{"formula": "IrCoNi2Si2", "sg": "P4mm", "case": "on the lattice of IrPdNi2Si2", "xc": "LDA", "density of states within about 0.2 eV of the Fermi level [states/eV per atom]": 1.027, "spin polarisation near the Fermi level [%]": -45.09, "largest spin moment on one atom [μB]": 0.605}
{"formula": "ordered Hf0.25Zr0.5Ti0.25N", "sg": "#47", "xc": "BEEF-vdW", "density of states within about 0.2 eV of the Fermi level [states/eV per atom]": 0.374}
{"formula": "Li2AgZn", "sg": "P4/mmm", "case": "at 6 GPa", "xc": "r2SCAN+rVV10", "density of states within about 0.2 eV of the Fermi level [states/eV per atom]": 0.278}
{"formula": "Na2HgTe2", "sg": "#11", "xc": "AM05", "density of states within about 0.2 eV of the Fermi level [states/eV per atom]": 0.286}
{"formula": "CaZrPt2Al", "sg": "I-4m2", "xc": "LDA", "density of states within about 0.2 eV of the Fermi level [states/eV per atom]": 0.798}
{"formula": "ordered Ta0.25Nb0.75Mo", "sg": "#47", "case": "+1.6% uniaxial strain along [010]", "xc": "optB88-vdW", "density of states within about 0.2 eV of the Fermi level [states/eV per atom]": 0.634, "energy relative to the unstrained cell [meV/atom]": 2.929, "uniaxial stress, positive in tension [GPa]": 3.259}
{"formula": "PtAu3", "sg": "#12", "case": "+1.2% biaxial strain in the (001) plane", "xc": "HISS+SOC", "density of states within about 0.2 eV of the Fermi level [states/eV per atom]": 0.281, "mean Fermi velocity [10⁵ m/s]": 9.503, "energy relative to the unstrained cell [meV/atom]": 1.710, "mean in-plane stress, positive in tension [GPa]": 1.496}
{"formula": "NbWAl", "sg": "#74", "xc": "PBEsol", "density of states within about 0.2 eV of the Fermi level [states/eV per atom]": 0.645, "shear modulus (Hill average) [GPa]": 87.99, "Young's modulus (Hill average) [GPa]": 230.7, "Drude plasma energy (mean over directions) [eV]": 3.512, "resistivity times mean free path, ρλ (mean over directions) [10⁻¹⁶ Ω m²]": 15.93, "Poisson's ratio (Hill average)": 0.311}
{"formula": "TaRuRh2", "sg": "#123", "xc": "HISS", "density of states within about 0.2 eV of the Fermi level [states/eV per atom]": 0.398, "mean Fermi velocity [10⁵ m/s]": 7.371}
{"formula": "Cu3Ni", "sg": "#166", "xc": "optB88-vdW+SOC", "density of states within about 0.2 eV of the Fermi level [states/eV per atom]": 0.494}
{"formula": "IrRhIn2", "sg": "#47", "xc": "SOGGA", "density of states within about 0.2 eV of the Fermi level [states/eV per atom]": 0.311, "mean Fermi velocity [10⁵ m/s]": 6.572}
{"formula": "AgGaSe2", "sg": "#31", "xc": "optB88-vdW", "density of states within about 0.2 eV of the Fermi level [states/eV per atom]": 0.056}
{"formula": "In2Al2PSb3", "sg": "R3m", "xc": "GAM", "density of states within about 0.2 eV of the Fermi level [states/eV per atom]": 0.055}
{"formula": "Cu3AsS4", "sg": "P-43m", "xc": "WC", "density of states within about 0.2 eV of the Fermi level [states/eV per atom]": 0.343}
{"formula": "MgCeSn", "sg": "I4/mmm", "case": "+3% biaxial strain in the (100) plane, other dimensions held", "xc": "LDA", "density of states within about 0.2 eV of the Fermi level [states/eV per atom]": 3.675, "spin polarisation near the Fermi level [%]": 79.92, "largest spin moment on one atom [μB]": 0.768, "expt.": "unstrained MgCeSn (Pnma): ordered moment = 1.45 μB (for Ce, 2 K, neutron powder diffraction)"}
{"formula": "Ba2Cu", "sg": "I4/mmm", "case": "on the lattice of Ba2Ag", "xc": "WC", "density of states within about 0.2 eV of the Fermi level [states/eV per atom]": 1.082, "mean Fermi velocity [10⁵ m/s]": 3.475}